Simulation summary

compound & symmetry & case & method & remark & result & experiment \\
\hline
CsMnO4 & Pnma & - & r2SCAN+rVV10 & - & mean atomic volume 18.2 Å³/atom & volume 19.32 Å³/atom (diffraction) \\
trigonal AlGaSe2S & P-3m1 & - & DFT-HSE06 & - & computed smallest direct gap 2.29 eV & - \\
rhombohedral Rb2TiI6O18 & R-3 & - & DFT-r2SCAN & - & total magnetic moment per atom 0.00 Bohr magnetons per atom & - \\
cubic Ni2V3Si & Fd-3m & - & DFT-r2SCAN & - & modulus of rigidity 110 GPa; modulus of elasticity 278 GPa & - \\
CsSrMnCrN4 & Pbcm & - & DFT-r2SCAN & - & surface energy γ of the lowest-energy face in its most stable termination 0.13 J m⁻²; WF of the most easily formed facet in its most stable termination 0.81 eV & - \\
SrAgTeF & P4/nmm & - & r2SCAN+rVV10 & - & D_calc 6.38 g/cm³; ΔE vs. competing phases -25 meV per atom; cohesive energy per atom 4.30 eV per atom & - \\
orthorhombic HfCu2K2Te4 & C222 & - & DFT-r2SCAN & - & ε∞ (r2SCAN) 6.13 & - \\
Ra2Ba2O(O2)3 & P2/m & (20-1) surface & band alignment in G0W0 (on r2SCAN's bands) & - & G₀W₀ ionization energy (IE) of the lowest-energy facet 5.31 eV; G0W0 electron affinity 0.99 eV & - \\
MgAs & Pbca & - & DFT-HSE06 & - & computed smallest direct gap 1.76 eV; computed band gap with SOC 1.59 eV & - \\
cubic Zn4Sr4Ge19 & I-43m & (111)-oriented surface & DFT-r2SCAN & may be polar & surface energy σ 0.84 J m⁻² & - \\
cubic Ga4Rh8Sc3Li & Pm-3m & - & DFT-r2SCAN & - & total magnetic moment per atom 0.00 Bohr magnetons per atom & - \\
LaAcN2 & Pmn21 & - & G0W0@r2SCAN & - & bandgap calculated with G0W0 1.54 eV & - \\
orthorhombic YLiTe5 & Cmcm & - & a learned potential, on a structure that the potential relaxed and DFT didn't & - & equilibrium volume V0 from ML force field relaxation only (no DFT relaxation) 34.28 Å³/atom; MLFF formation energy E_form of the MLFF-optimised structure without DFT re-optimisation -0.805 eV per atom; energy relative to competing phases from a machine-learning potential, on a geometry optimized with the potential but not with DFT 79 meV per atom & - \\
Maddrell's salt (sodium metaphosphate) & P2_1/c & - & DFT-r2SCAN & - & D_calc 2.69 g/cm³; ΔE vs. competing phases -71 meV per atom; cohesive energy per atom 5.00 eV per atom & NaPO3 (amorphous): density 2.47 g/cm³ (melt-derived metaphosphate glass) \\
trigonal Ga3NiCo2 & P-3m1 & interstitial hydrogen & DFT-r2SCAN & - & binding energy of a single interstitial H atom -0.96 eV; relaxation volume Ω_rel of an interstitial hydrogen atom 4.2 Å3; total magnetic moment of the cell with one extra H atom relative to the pristine cell 0.28 Bohr magnetons & - \\
SrMg2N2 & P-3m1 & - & GLLB-SC & - & computed Eg (GLLB-SC) 3.90 eV & - \\